First-principles data

Formula, Space group, measured, Functional, Volume [Å³ per atom]
KMgAs, P4/nmm, -, r2SCAN+rVV10, 26.3
AlGeTe, R-3m, -, vdW-DF-cx, 27.9
orthorhombic Ca2ZnGe3, "Fddd, orthorhombic", -, r2SCAN, 22.1
tetragonal La2ZnSb4, "P-4m2, tetragonal", -, r2SCAN+rVV10, 28.4
Mg2VCl6, C2/m, -, r2SCAN+U+rVV10, 22.0
Mn2V3O8, C2/m, -, r2SCAN+U, 11.0
CaTi2SnO6, Pmc21, -, r2SCAN, 11.9
orthorhombic RhPSe, "Pbca, orthorhombic", -, r2SCAN, 16.8
cubic TmCu3Ni4O12, "Im-3, cubic", -, r2SCAN, 9.1
cubic Mn7Fe, "Fm-3m, cubic", -, r2SCAN, 13.5
alpha-Sr2CrO4, I4/mmm, Sr2CrO4 (Pna21): volume 14.80 Å³/atom (diffraction), r2SCAN+U, 13.1
CaTiAs2, R-3m, -, r2SCAN, 21.2
monoclinic Ra6Sr7H26, "C2/m, monoclinic", -, r2SCAN, 18.8
orthorhombic Cs2SnBi2, "Ibam, orthorhombic", -, r2SCAN+rVV10, 48.8
orthorhombic VCr2C2, "Cmcm, orthorhombic", volume 9.27 Å³/atom (diffraction), PBEsol, 8.9
monoclinic Ru2O5, "C2/c, monoclinic", -, r2SCAN, 10.6